Calculated properties

When trigonal Pd3Ru3Zr4Sc2 (space group P-3m1, no. 164) is calculated with r2SCAN, the formation energy from the elements is -0.69 eV/atom.

When tetragonal RhTi2H2 (space group I4/mmm, no. 139) is calculated with PBE, the formation energy from the elements is -0.50 eV/atom.

When SnBrCl (space group Pnma) is calculated with r²SCAN+rVV10, the formation energy from the elements is -1.01 eV/atom.

When rhombohedral ordered BiBr1.5Cl1.5 (space group R32, no. 155) is calculated with r²SCAN+rVV10, the average volume per atom is 31.1 A^3/atom.

When orthorhombic In2CdCs (space group Cmcm, no. 63) is calculated with r²SCAN+rVV10, the theoretical density is 5.09 g/cm^3, the decomposition energy ΔE_d (compound minus competing phases) is 169 meV/atom, the cohesive energy is 1.92 eV/atom and the electronic density of states at the Fermi level N(E_F) is 0.50 per eV per atom.

When low quartz (SiO2) is calculated with HSE06, the calculated E_g^dir is 8.08 eV. Experimentally, SiO2 (P42/mnm) has an optical gap of 8.75 eV (single crystal, 290 K, optical absorption threshold).

When cubic SnMgLi (space group F-43m, no. 216) is calculated with r2SCAN, the total magnetic moment per atom is 0.00 μB/atom.

When SrNi2Si (space group Pmmn) is calculated with r²SCAN, for the best-conducting or the mean polarisation, the lowest plasmon energy (best-conducting or mean polarization) is 13.28 eV.